First-principles data

At the DFT (LDA) level, WMoRuNi (Pmmm) (remark: doubtful: it includes the strain energy of another functional's geometry) shows a formation enthalpy of -0.01 eV/atom. According to DFT-r2SCAN, monoclinic magnesium vanadium oxide (MgV2O6) (C2/m) has a formation enthalpy of -2.63 eV/atom. In experiments on it, the formation enthalpy is -2200 kJ/mol (298 K, Kubaschewski's thermochemical tables). According to SCAN+rVV10, orthorhombic intermetallic HfNb5Pd2 (Immm) (remark: doubtful: it includes the strain energy of another functional's geometry) has a formation enthalpy of -0.15 eV/atom. At the DFT-HSE06 level, trigonal vanadium zirconium titanium nitride (VZr3Ti2N6) (P-3m1) shows a formation enthalpy of -1.64 eV/atom. At the RPA@r2SCAN level, trigonal titanium palladium oxide (TiPd2O6) (P-31m) shows a formation enthalpy of -1.24 eV/atom. According to SCAN+rVV10, trigonal GaAl3AsBi3 (P3m1) has a formation enthalpy of -0.01 eV/atom. According to vdW-DF-cx, Y2AuZn (Pm) (remark: doubtful: it includes the strain energy of another functional's geometry) has a formation enthalpy of -0.62 eV/atom. At the DFT-PBEsol level, FeB-type HfSi shows a formation enthalpy of -0.90 eV/atom. Measurements on HfSi (Pnma) find a formation enthalpy of -142 kJ/mol (298 K). According to r2SCAN+SOC, Mg3Zn3S4Se2 (P4mm) (remark: doubtful: it includes the strain energy of another functional's geometry) has a formation enthalpy of -1.09 eV/atom. According to N12, orthorhombic ZnSbTe (Pmn2_1) has a formation enthalpy of 0.01 eV/atom. At the N12 level, Rb2K2Ag2AsP (Pm) shows a formation enthalpy of -0.22 eV/atom. According to DFT (LDA), MgScInS4 (Imma) (remark: doubtful: it includes the strain energy of another functional's geometry) has a formation enthalpy of -1.42 eV/atom. At the OFR2 level, rhombohedral hafnium tantalum nitride (Hf2TaN2) (R-3m) shows a formation enthalpy of -1.32 eV/atom. According to DFT-r2SCAN, In2Ga2P3As (P-4m2) has a formation enthalpy of -0.41 eV/atom. According to DFT-r2SCAN, cubic copper titanium fluoride (CuTiF6) (Fm-3m) has a formation enthalpy of -2.94 eV/atom. According to MACE-MPA-0 (machine-learned potential), Pb3Ta2O8 (R-3m) has a formation enthalpy of -2.15 eV/atom. At the vdW-DF2 level, Sc4HfCd (P4/mmm) shows a formation enthalpy of -0.04 eV/atom. At the DFT-r2SCAN level, trigonal HgBe7S5Se3 (P3m1) shows a formation enthalpy of -0.94 eV/atom. According to PET-OMAD-S (machine-learned potential), Ga4SnSb2Te (I-42m) has a formation enthalpy of -0.13 eV/atom. According to SCAN, tetragonal HfPS (P4/nmm) (remark: doubtful: it includes the strain energy of another functional's geometry) has a formation enthalpy of -1.29 eV/atom. At the MACE-MPA-0 (machine-learned potential) level, tetragonal calcium ruthenium cobalt silicide (CaRuCoSi2) (I-4m2) shows a formation enthalpy of -0.68 eV/atom. According to PET-OMat-S (machine-learned potential), orthorhombic TaNb3AsSb3 (Pmm2) has a formation enthalpy of -0.19 eV/atom. According to DFT-r2SCAN, tetragonal intermetallic Ca2AuAl7 (P-4m2) has a formation enthalpy of -0.35 eV/atom. At the RPA@PBEsol level, quaternary Heusler MnCoNiSn (remark: doubtful: it includes the strain energy of another functional's geometry) shows a formation enthalpy of -0.20 eV/atom.